First-principles data

Experiment gives GaAl2N3 (alloy, P63mc) a band gap of 4.87 eV (film, optical transmittance and reflectance).
Task: estimate the GGA-PBEsol result for the neutral N self-interstitial in GaAl2N3 [P-3m1, no. 164] (24-atom cell).
Answer: calculated largest energy gap near the Fermi level 2.397 eV and calculated highest occupied to lowest unoccupied eigenvalue gap 0.000 eV

Q: What does r²SCAN+rVV10 give for a 2D sheet of ordered Hf0.5Zr0.5S2 [P2/m, no. 10] (2 layers)?
A: The electron affinity (EA) is 5.3 eV.

Q: What does GGA-PBE give for a (001)-oriented W5Mo2 surface [C2/m, no. 12] (10.5 Å film)?
A: The density of states within about 0.2 eV of the Fermi energy is 0.799 states/eV per atom.

When PtS2 (P-3m1) is measured, the highest zone-centre phonon is 343 cm⁻¹ (film, Raman).
Task: estimate the PET-OMat-S+D3(BJ) (machine-learned potential) result for platinum(IV) sulfide [P-3m1, no. 164] (remark: without LO-TO splitting).
Answer: highest Γ-point phonon frequency 340 cm-1

Q: What does r²SCAN+rVV10 give for a 2D sheet of massicot (lead monoxide) (3 layers)?
A: The energy of cleavage is 0.4 J/m².

Q: What does GGA-PBE give for an As-for-Ge substitution in WSiGe [Pmmn, no. 59] (1 in 8)?
A: The density of states within about 0.4 eV of the Fermi energy is 0.242 states/eV per atom.

Task: estimate the GGA-PBEsol result for the (100) surface of Ni6SiSe2 [I4mm] (3.5 Å film).
Answer: mean nearest-neighbour (NN) spacing 2.272 Å, z_max − z_min of the slab's atomic positions 3.326 Å and shortest interatomic distance d_min 2.230 Å

Q: What does GGA-PBEsol give for a S-for-P substitution in molybdenum phosphide [P3m1, no. 156] (1 in 18)?
A: The substitutional energy is 0.4 eV.

Q: What does GGA-PBEsol give for the (11-20) surface of O3-NaScO2 [R-3m] (6.3 Å film)?
A: The surface energy per unit area is 1.5 J/m².

Q: What does MS2 give for a (001)-oriented germanium-I surface (9.9 Å film, hydrogen-capped)?
A: The electron affinity (EA) is 3.4 eV.

Task: estimate the GGA-PBE result for a (11-20)-oriented CuPt-type In0.5Ga0.5P surface (8.1 Å film).
Answer: E_vac − E_VBM 5.3 eV

Q: What does r²SCAN+SOC give for a Nb-for-Ta substitution in HfTa2C3 [C2/m, no. 12] (1 in 10) (remark: doubtful: it includes the strain energy of another functional's geometry)?
A: The substitutional energy is 0.1 eV.

Task: estimate the GGA-PBEsol result for the (11-20) surface of Ga5As4Sb [R3m] (6.2 Å film).
Answer: calculated bandgap 0.3 eV

Q: What does r2SCAN meta-GGA give for ordered W0.5Mo0.5Si2 [C2/m, no. 12] (remark: doubtful: it includes the strain energy of another functional's geometry)?
A: The E_f is -0.4 eV atom⁻¹.

Task: estimate the GGA-PBE result for ordered Ta1.5Nb1.5Sn [Pmm2, no. 25] (remark: doubtful: it includes the strain energy of another functional's geometry).
Answer: E_f -0.1 eV atom⁻¹

Task: estimate the GGA-PBEsol result for a (001)-oriented AuCuFe2Bi2 surface [P-4m2, no. 115] (15.2 Å film).
Answer: density of states within about 0.2 eV of the Fermi energy 1.050 states/eV per atom, spin polarization around the Fermi energy -53.09 % and largest single-site spin moment (m_max) 2.832 μB

Task: estimate the GGA-PBE result for a neutral Al vacancy in Y2AlSi2 [C2/m, no. 12] (35-atom cell, from the pure elements).
Answer: E_f 2.0 eV

Q: What does GGA-PBEsol give for ScBS3 [I-4m2, no. 119]?
A: The cell parameter a is 3.401 Å and the length of lattice vector c is 14.65 Å.

Task: estimate the r2SCAN meta-GGA result for a 2D sheet of 2H-tungsten telluride (3 layers).
Answer: electron affinity (EA) 3.7 eV

Q: What does SevenNet-0 (machine-learned potential) give for Ti2SnO6 [C222]?
A: The maximum zone-centre vibrational frequency of the computational cell is 929.8 cm-1.

Task: estimate the HSE06@PBE result for a (100)-oriented NbNO surface [I4_1md, no. 109] (5.9 Å film).
Answer: electron affinity (EA) 4.3 eV

Task: estimate the GGA-PBE result for a 2D sheet of GeBiGaSe4.
Answer: electron affinity (EA) 4.8 eV

Q: What does DFT-LDA give for an As-for-Si substitution in cubic rhodium silicide [P2_13, no. 198] (1 in 16) (remark: doubtful: it includes the strain energy of another functional's geometry)?
A: The substitutional energy is 1.5 eV.

Q: What does PBE+rVV10L give for a (001)-oriented Li4RhH4 surface [I4/m, no. 87] (4.1 Å film)?
A: The density of states within about 0.2 eV of the Fermi energy is 0.241 states/eV per atom.

Q: What does GGA-PBE give for WMoC [Pna21]?
A: The density of states within about 0.4 eV of the Fermi energy is 0.534 states/eV per atom.

Task: estimate the PBE+D3(BJ) result for a 2D sheet of ordered MoS0.5Se1.5 [Cm, no. 8] (1 layer) (remark: doubtful).
Answer: E_vac − E_VBM 5.2 eV

Task: estimate the DFT-LDA result for a (100)-oriented MnP-type nickel germanide surface (10.6 Å film).
Answer: surface energy per unit area 2.3 J/m²

Task: estimate the r²SCAN+D3(BJ)-ATM result for a 2D sheet of BiSbSeTe2 [C2/m, no. 12] (2 layers).
Answer: E_vac − E_VBM 5.0 eV

Q: What does r²SCAN+D3(BJ) give for a Sc-for-Th substitution in BaThBr6 [Pmma, no. 51] (1 in 4)?
A: The substitutional energy is 3.8 eV.

Task: estimate the PBE+U result for Na2TaVO6 [R3, no. 146] (remark: doubtful).
Answer: hole effective mass (harmonic mean over directions) 2.214 m0

Task: estimate the DFT-LDA result for a Ge-for-As substitution in Ga4N3As [P3m1, no. 156] (1 in 4).
Answer: cell parameter a 3.296 Å, length of lattice vector c 11.31 Å, ⟨dNN⟩ (dopant site, 4-fold coordination) 2.329 Å and volume change per atom -0.628 %

Q: What does PBE+D3(BJ) give for a neutral Te antisite on the Mo site in MoVS2Te2 [P3m1, no. 156] (24-atom cell)?
A: The average outward displacement of the defect's nearest neighbors is 0.220 Å and the displacement d_max of the most displaced host atom is 0.305 Å.